Simulation summary

Within DFT-PBE, TiVO₄ (Cmmm, orthorhombic) (using the CrVO₄ cell parameters) is found to have a D(E) averaged from about 0.2 eV below to about 0.2 eV above EF of 0.445 states/eV per atom, a spin polarization near EF of 99.11 % and a highest spin moment of any atom of 0.874 μB.

MoReS₂Te₂ (P-6m2, hexagonal) was studied in PBE+D3(BJ), where its D(E) averaged from about 0.2 eV below to about 0.2 eV above EF equals 0.354 states/eV per atom.

aluminum monophosphide (AlP) (Pa-3, cubic) was studied in GFN1-xTB (tight binding), where its compression modulus equals 66 GPa. In experiments on AlP (F-43m), the bulk modulus is 95 GPa.

cubic perovskite caesium lead bromide (ε_[111] = -0.8%, uniaxial) was studied in PW91, where its volume per atom equals 43.1 A^3/atom. Experimentally, unstrained CsPbBr3 (Pm-3m) has a volume of 40.45 Å³/atom (diffraction).

C54 titanium disilicide (Fddd, orthorhombic) (ε_[001] = +2%, uniaxial) was studied in DFT-PBEsol, where its D(E) averaged from about 0.2 eV below to about 0.2 eV above EF equals 0.388 states/eV per atom.

Pt₃In₅Al (P3m1, trigonal) (ε_[0001] = -0.5%, uniaxial) was studied in DFT-PBEsol, where its calculated electronic band gap equals 0.00 eV.

Si₂CN₄ (Aea2, orthorhombic) was studied in DFT-PBE (remark: doubtful), where its direction-averaged hole mass mh (harmonic mean) equals 2.093 m0.

Within r²SCAN+rVV10, WPCl (P-6m2, hexagonal) (under 1 GPa) is found to have a volume per atom of 17.3 A^3/atom.

Within DFT-PBE, In3Ga4As3Sb4 (R3m) (-1.5% uniaxial strain along [0001]) is found to have a mean ε_trans of 0.324 %.

HfTi3Si8 (Pmm2) was studied in DFT-PBEsol, where its lattice constant a equals 3.551 Å, its b lattice parameter equals 3.577 Å, its c-axis lattice parameter equals 13.63 Å, its density equals 5.244 g/cm3 and its average nearest-neighbor distance equals 2.504 Å.

ErCo₃B₂ (P6/mmm, hexagonal) was studied in PET-OMat-S (machine-learned potential), where its volume per atom equals 10.7 A^3/atom. Experiment gives it a volume of 10.94 Å³/atom (diffraction).

Within GFN1-xTB (tight binding), NbW3S8 (P-6m2) is found to have a D(E) averaged from about 0.4 eV below to about 0.4 eV above EF of 0.263 states/eV per atom, a G_VRH of 27.70 GPa, a VRH Young's modulus of 72.05 GPa, a stiffness matrix element C11 of 180.0 GPa, a stiffness matrix element C12 of 40.97 GPa and a stiffness matrix element C13 of 14.51 GPa.